Simulation summary

Within LDA, NbMo2Si6 (space group No. 12) is found to have a density of electronic states g(E) within roughly 0.2 eV on either side of the Fermi level of 0.273 states/eV per atom. Within PET-OMat-S (machine-learned potential), Sr2LuIn (space group No. 225) is found to have an atomic volume of 36 A^3/atom. RbAu4In2 (space group No. 140) (uniaxially strained by +1.6% along [001], zero transverse strain) was studied in r²SCAN, where its density of electronic states g(E) within roughly 0.4 eV on either side of the Fermi level equals 0.350 states/eV per atom and its uniaxial stress (tension positive) equals 2.711 GPa. Within PBEsol, RuIr (space group No. 187) (-2% (0001) biaxial strain) is found to have an εzz (z normal to the (0001) plane) of 1.127 %. Within PBE, InPb2NbO6 (space group No. 123) is found to have a hole effective mass (harmonic mean over directions) of 0.676 m_0. TaW4CN4 (space group P-6m2) was studied in PBE, where its atomic volume equals 10 A^3/atom. HfSSe (space group P3m1) (-0.75% uniaxial strain along [1-100]) was studied in PBE+D3(BJ), where its lattice parameter a equals 3.637 Å, its c lattice constant equals 5.931 Å, its volumetric mass density equals 7.045 g/cm3, its average nearest-neighbor distance equals 2.573 Å, its shortest S–neighbor distance in the first coordination shell equals 2.529 Å and its longest S bond length in the first coordination shell equals 2.533 Å. A sheet of ordered MoS0.5Se1.5 (biaxial in-plane strain ε = +0.75%) was studied in Stillinger-Weber (force field), where its E(ε) − E(0) equals 1.388 meV atom⁻¹ and its avg. in-plane σ2D (tension > 0) equals 0.948 N/m. Within PBE, a sheet of ordered GaSe0.5S0.5 (biaxial in-plane strain ε = +2%) is found to have an electron effective mass m* of 0.18 m_0. Ni3Ag2Cu3In4 (space group No. 156) was studied in PBEsol, where its ΔHf equals 0.0 eV atom⁻¹. Ti (space group P6/mmm) (+0.5% uniaxial strain along [11-20]) was studied in PBE, where its atomic volume equals 17 A^3/atom. In the lab, unstrained Ti (P63/mmc) shows a volume of 17.66 Å³/atom (diffraction). Within PBE, SrAs2O6 (space group P-31m) (at 8 GPa) is found to have a calculated direct gap Eg,dir of 3.861 eV. Pb2SSe (space group P4/mmm) was studied in r²SCAN, where its G_VRH equals 30.72 GPa, its VRH Young's modulus equals 77.60 GPa, its energy relative to the C2/m phase equals 6.35 meV atom⁻¹, its polycrystalline Poisson's ratio ν (Hill average) equals 0.263 and its polycrystalline longitudinal sound velocity equals 3.509 km s⁻¹. Ti4CrMoN6 (space group No. 12) (uniaxially strained by +3.6% along [100]) was studied in PBE, where its magnetic moment equals 0.2 μB/atom. V2Nb (space group No. 164) was studied in PET-OMat-S (machine-learned potential) (remark: without LO-TO splitting), where its top zone-centre optical mode equals 287 cm⁻¹. wurtzite CdSe (space group P63mc) (at 2 GPa) was studied in LDA, where its calculated direct gap Eg,dir equals 0.707 eV. When CdSe (hexagonal, P63mc) at ambient pressure is measured, the band gap is 1.7 eV.